First-principles data

When monoclinic Ru$_{5}$GeSi$_{2}$ in P2/m, monoclinic (-3% biaxial strain in the (100) plane) is calculated with RPBE, the calculated E$_{gap}$ is 0.00 eV. When orthorhombic RuCu$_{3}$ in Pmmm, orthorhombic is calculated with WC, the calculated E$_{gap}$ is 0.00 eV. We ran DFT (PBEsol) on orthorhombic NiCo$_{2}$B in Pnma, orthorhombic and found that its calculated E$_{gap}$ is 0.00 eV. Measurements on unstrained KSrCO3F (P-6m2) find an optical gap of 6.36 eV (single crystal, UV transmission cut-off wavelength). When hexagonal KSrCO$_{3}$F in P$\bar{6}$m2, hexagonal (+2% biaxial strain in the (0001) plane) is calculated with HSE06@PBE, the calculated E$_{gap}$ is 5.75 eV. We ran DFT (r2SCAN) on ScGa2AlO6 in R3 (on the lattice of ScIn2AlO6) and found that its calculated E$_{gap}$ is 3.61 eV. We ran HSE06@PBE on tetragonal BaSrF$_{4}$ in P4/nmm, tetragonal (+1% biaxial strain in the (001) plane, other dimensions held) and found that its calculated E$_{gap}$ is 8.77 eV. We ran DFT (PBEsol) on monoclinic Sn$_{2}$Ge$_{2}$SeTe$_{3}$ in Cm, monoclinic and found that its calculated E$_{gap}$ is 0.22 eV. When SnSiO4 in Cmmm is calculated with GW (G₀W₀@PBE), the calculated E$_{gap}$ is 4.19 eV. We ran revPBE on hexagonal MoRu$_{9}$ in P$\bar{6}$m2, hexagonal (-1.5% biaxial strain in the (0001) plane) and found that its calculated E$_{gap}$ is 0.00 eV. We ran r²SCAN+D3(BJ) on cubic Al$_{4}$AsN$_{3}$ in P$\bar{4}$3m, cubic and found that its calculated E$_{gap}$ is 0.00 eV. We ran DFT (PBE) on orthorhombic PtIrSi$_{2}$ in Pmn2$_{1}$, orthorhombic (-1% biaxial strain in the (001) plane) and found that its calculated E$_{gap}$ is 0.00 eV. When NbNiSi in F-43m (at 3 GPa) is calculated with revTPSS, the calculated E$_{gap}$ is 0.00 eV. We ran DFT (PBE) on tetragonal Ge$_{2}$TiSnO$_{6}$ in P4mm, tetragonal and found that its calculated E$_{gap}$ is 1.16 eV. We ran DFT (r2SCAN) on cubic K$_{2}$AuScCl$_{6}$ in Fm$\bar{3}$m, cubic and found that its calculated E$_{gap}$ is 2.25 eV. Experiment gives unstrained CdTe (F-43m) a band gap of 1.45 eV (bulk). We ran SCAN on hexagonal CdTe in P6$_{4}$22, hexagonal (+2% uniaxial strain along [0001]) and found that its calculated E$_{gap}$ is 0.37 eV. When a 2D sheet of CdBi$_{2}$S$_{4}$ is calculated with DFT (r2SCAN), the calculated E$_{gap}$ is 1.48 eV. Experimentally, SrS (Fm-3m) at ambient pressure has a band gap of 4.1 eV (298 K). When rock-salt SrS in Fm$\bar{3}$m, cubic (at 6 GPa) is calculated with GW (G₀W₀@PBE), the calculated E$_{gap}$ is 3.71 eV. In the lab, CuGaO2 (R-3m) shows a band gap of 2.55 eV (powder, optical absorption). When delafossite CuGaO2 in R-3m is calculated with DFT (LDA), the calculated E$_{gap}$ is 0.96 eV. Experiment gives MgTiO3 (R-3) a band gap of 3.7 eV (298 K). We ran r²SCAN+rVV10 on monoclinic MgTiO$_{3}$ in Cm, monoclinic and found that its calculated E$_{gap}$ is 2.92 eV. When PbGa2O4 in Cc (-0.75% biaxial strain in the (001) plane) is calculated with GLLB-SC, the calculated E$_{gap}$ is 5.67 eV. When rhombohedral Cd$_{3}$Hg$_{2}$S$_{4}$Se in R3m, rhombohedral is calculated with DFT (r2SCAN), the calculated E$_{gap}$ is 0.35 eV. When tetragonal Cr$_{3}$CuN in P$\bar{4}$m2, tetragonal (on the lattice of Cr3AgN) is calculated with DFT (LDA), the calculated E$_{gap}$ is 0.00 eV. We ran DFT (PBE) on monoclinic Pt$_{3}$Pd$_{4}$NiSi$_{8}$ in Pm, monoclinic (at 12 GPa) and found that its calculated E$_{gap}$ is 0.00 eV. When monoclinic Li$_{2}$HfO$_{3}$ in C2/c, monoclinic is calculated with hybrid DFT (HSE06), the calculated E$_{gap}$ is 6.04 eV.